Simulation summary

Within GGA-PBE, InGa2As3 in Imm2, orthorhombic is found to have a formation energy from the elements of -0.30 eV atom⁻¹. Mg2Cd4S3Se3 in P3m1 (at 2 GPa) was studied in r²SCAN, where its volume equals 25.4 Å³/atom. Within PBE+rVV10L, NbZrTi2Si4 in Pmmm, orthorhombic is found to have an electronic density of states near the Fermi level (within about 0.2 eV) of 0.541 states/eV per atom. ReSSe in P-6m2, hexagonal was studied in GGA-PBEsol, where its calculated energy gap equals 0.00 eV. As measured, ReSSe (alloy, P-1) has an optical gap of 1.39 eV (exciton peak in optical absorption). Within GGA-PBE, B32 sodium thallide is found to have a formation energy from the elements of -0.12 eV atom⁻¹. Measurements on it find a formation enthalpy of -33.08 kJ/mol (298 K). Within EAM (force field), fluorite-type Al2Cu in Fm-3m, cubic ((001) biaxial strain, ε = -3%) is found to have a volume of 14.7 Å³/atom. Experimentally, unstrained Al2Cu (I4/mcm) has a volume of 14.96 Å³/atom (diffraction). Within LDA, PbZrO3 (lead(II) zirconate) in P4mm, tetragonal ((001) biaxial strain, ε = -2.25%) is found to have a calculated E_g^dir of 2.820 eV. Fe2PtNi in P3m1, trigonal (using the Ru2PtNi cell parameters) was studied in SCAN, where its electronic density of states near the Fermi level (within about 0.2 eV) equals 0.984 states/eV per atom, its average Fermi velocity equals 3.047 10⁵ m/s, its spin polarization around the Fermi energy equals -66.56 % and its largest local spin magnetic moment μ_spin equals 3.096 μB. Within SevenNet-l3i5 (machine-learned potential), NaCl-type barium monosulfide ((001) biaxial strain, ε = +0.5%) is found to have an energy relative to the unstrained structure of 0.457 meV/atom and a mean in-plane normal stress in the tension-positive convention of 0.430 GPa. Within LDA, CuSbTe2 (copper antimony ditelluride) in P-4m2, tetragonal (remark: doubtful) is found to have an average Fermi velocity of 6.057 10⁵ m/s. PbCd2S3 in Cmmm, orthorhombic was studied in SevenNet-l3i5 (machine-learned potential), where its formation energy from the elements equals -0.33 eV atom⁻¹. Within GGA-PBE, MgSc2N2F2 in F-43m, cubic is found to have a volume of 13.5 Å³/atom. ordered W0.25Mo0.75S0.75Te1.25 in Cm, monoclinic was studied in r2SCAN+rVV10, where its conduction-band effective mass equals 0.63 m0. Within SCAN, cubic perovskite caesium cadmium fluoride in Pm-3m, cubic is found to have a formation energy from the elements of -2.72 eV atom⁻¹. wurtzite GaN in P63mc (+1% uniaxial strain along [11-20]) was studied in PET-OMat-S+D3(BJ) (machine-learned potential), where its energy relative to the unstrained structure equals 1.079 meV/atom and its σ_uniaxial (tensile > 0) equals 2.952 GPa. Within PET-OMAD-S (machine-learned potential), TiSi2TaC4 in P3m1, trigonal ((11-20) biaxial strain, ε = -0.8%) is found to have an energy relative to the unstrained structure of 1.770 meV/atom and a mean in-plane normal stress in the tension-positive convention of -3.003 GPa. Within r²SCAN, LiMnS2 in R-3m, rhombohedral ((10-10) biaxial strain, ε = -2.25%) (remark: not the ground state) is found to have an electronic density of states near the Fermi level (within about 0.2 eV) of 0.367 states/eV per atom, an average Fermi velocity of 3.435 10⁵ m/s, a spin polarization around the Fermi energy of 100 % and a largest local spin magnetic moment μ_spin of 3.901 μB. ScVW in Imma, orthorhombic was studied in PET-OMat-S (machine-learned potential), where its formation energy from the elements equals 0.11 eV atom⁻¹. HfZn in Pm-3m, cubic was studied in optB88-vdW, where its volume equals 17.6 Å³/atom. YSc2GaN4 in I4/mmm, tetragonal ((100) biaxial strain, ε_∥ = -3%, ε_⊥ = 0) was studied in GGA-PBEsol, where its calculated E_g^dir equals 0.244 eV. T′-lanthanum copper oxide (+2.4% strain applied along the [110] axis) was studied in GGA-PBEsol, where its volume equals 14.2 Å³/atom. In the lab, unstrained La2CuO4 (Cmce) shows a volume of 13.63 Å³/atom (diffraction). Within rVV10, KOsCa2O6 in Fm-3m, cubic is found to have a magnetic moment of 0.05 μB/atom. Within GGA-PBEsol, ordered ZnSn0.5Si0.5O3 in R3, rhombohedral ((0001) biaxial strain, ε = -1.2%) is found to have an energy relative to the unstrained structure of 4.275 meV/atom and a mean in-plane normal stress in the tension-positive convention of -5.339 GPa. Mo3ReS8 in P-6m2, hexagonal ((0001) biaxial strain, ε = -3%) was studied in PBE+D3(BJ), where its cell parameter a equals 3.053 Å, its c-axis length equals 24.47 Å, its calculated density equals 6.142 g/cm3, its avg. NN distance r_NN equals 2.387 Å, its shortest Mo–X distance (X in the first shell) equals 2.381 Å and its longest Mo bond length in the first coordination shell equals 2.382 Å. Na2Cd3Te4 in P-43m, cubic was studied in GGA-PBEsol (remark: doubtful), where its low-frequency dielectric constant equals 10.9. Zr3Mo3C2N4 in P3m1, trigonal was studied in PET-MAD-S 1.6 (machine-learned potential), where its elastic constant C44 equals 164.4 GPa, its Poisson's ratio (Voigt–Reuss–Hill average) equals 0.258, its polycrystalline longitudinal elastic wave velocity v_l equals 7.724 km s⁻¹, its polycrystalline transverse sound velocity equals 4.409 km s⁻¹ and its Debye temperature derived from elastic moduli equals 646.2 K. Within GGA-PBE, Hf5CN4 in R-3m, rhombohedral is found to have an electronic density of states near the Fermi level (within about 0.2 eV) of 0.278 states/eV per atom. Within PBE+D3(BJ), NbPBr in P-6m2, hexagonal is found to have an electronic density of states near the Fermi level (within about 0.4 eV) of 0.685 states/eV per atom. CoCu4O5 in P3m1, trigonal was studied in GGA-PBEsol, where its formation energy from the elements equals -0.51 eV atom⁻¹. Be2YNbSi2 in P-3m1, trigonal ((0001) biaxial strain, ε = -1%) was studied in GGA-PBEsol, where its electronic density of states near the Fermi level (within about 0.2 eV) equals 0.203 states/eV per atom, its energy relative to the unstrained structure equals 3.013 meV/atom and its mean in-plane normal stress in the tension-positive convention equals -3.133 GPa. Within GW (G₀W₀@PBE), AlTaO4 (aluminum orthotantalate) in Cmmm, orthorhombic (at p = 3 GPa) is found to have a calculated energy gap of 3.55 eV. Within GGA-PBEsol, Sr3ZrTiO7 in I4mm, tetragonal is found to have a formation energy from the elements of -3.23 eV atom⁻¹.